We ran r²SCAN+rVV10 on the (110) surface plane of Cr₄Rh₄Ni₅ (I4/m, No. 87) (t_film = 13.0 Å) and found that its WF is 4.31 eV.
When trirutile Ta₂VO₆ is calculated with PBEsol (remark: not the ground state), the maximum site-projected spin moment is 1.952 μ_B.
In experiments on undoped CdSe (phase not stated), the band gap is 1.74 eV (bulk material). When Li replacing Cd in CdSe (cadmium selenide) (Fm3̄m, No. 225) (with 6.25% lithium) is calculated with HSE06, the computed largest eigenvalue gap in the neighborhood of the Fermi level is 0.338 eV and the computed highest occupied to lowest unoccupied eigenvalue gap is 0.000 eV.
Experimentally, LiO (P63/mmc) has a volume of 8.47 Å³/atom (diffraction). When LiO (lithium peroxide) (P4₂/mnm, No. 136) is calculated with PBEsol, the average volume per atom is 9.7 Å³/atom.
When a neutral vacancy on the Y sublattice in Y₂Pd₆B (P4/mmm, No. 123) (36-site supercell) is calculated with GAM, the DOS near EF (about ±0.4 eV) is 0.306 states/eV per atom.
We ran rVV10 on Sb replacing Se in W₃VS₇Se (P3m1, No. 156) (sublattice concentration 1/4) and found that its DOS near EF (about ±0.4 eV) is 0.258 states/eV per atom, its spin polarization P close to the Fermi level is -18.21 %, its net spin magnetisation per cell is 3.03 μ_B and its maximum site-projected spin moment is 0.744 μ_B.
When the (010) surface plane of Ru₃Co₂Cu (Amm2, No. 38) (t_film = 5.2 Å) is calculated with r2SCAN (remark: doubtful), the WF is 4.44 eV.
We ran PBEsol on the (101) surface plane of LaCu₂Zn₄ (I4/mmm, No. 139) (t_film = 12.1 Å) and found that its computed Eg is 0.00 eV.
When the (010) surface of Ca3Pd2Au (Cmmm) (7.4 Å film) is calculated with r²SCAN+SOC, the WF is 3.02 eV.
We ran r2SCAN on the (100) surface of Hg5S3Se2 (C2) (14.2 Å film) (remark: doubtful: it includes the strain energy of another functional's geometry) and found that its E_surf is 0.28 J m-2.
When Hf substituting for Cr in rock-salt CrN (Fm-3m) (12.5% Hf) is calculated with HSE06 (remark: not the ground state), the DOS near EF (about ±0.4 eV) is 0.092 states/eV per atom, the spin polarization P close to the Fermi level is -17.39 %, the net spin magnetisation per cell is 20.3 μ_B and the maximum site-projected spin moment is 2.627 μ_B.
We ran GAM on the (112̄0) surface plane of Cd₂Zn₂S₃Te (R3m, No. 160) (t_film = 4.0 Å) and found that its CBM depth below vacuum is 3.41 eV.
When Tl replacing Al (11-fold site) in delta-Pd₂Al₃ (sublattice concentration 1/27) is calculated with HSE06, the substitutional energy is 1.57 eV.
When a neutral Cu-on-Ti antisite defect (14-fold site) in Ti₂Ni₂Cu₂InAl (P4̄m2, No. 115) (32-site supercell) is calculated with r2SCAN, the average outward displacement of the defect's nearest neighbors is 0.009 Å and the maximum host-atom displacement is 0.088 Å.
We ran PBEsol on the (112̄0) surface plane of InGa₄Bi (P6/mmm, No. 191) (t_film = 4.7 Å) and found that its nearest-neighbor distance averaged over all atoms is 2.836 Å, its slab thickness between the outermost nuclei is 2.931 Å and its shortest nearest-neighbor distance is 2.651 Å.
We ran r²SCAN+SOC on the (112̄0) surface plane of ZrTa₃Al₂C₂ (P3m1, No. 156) (t_film = 7.8 Å) and found that its DOS near EF (about ±0.2 eV) is 0.485 states/eV per atom.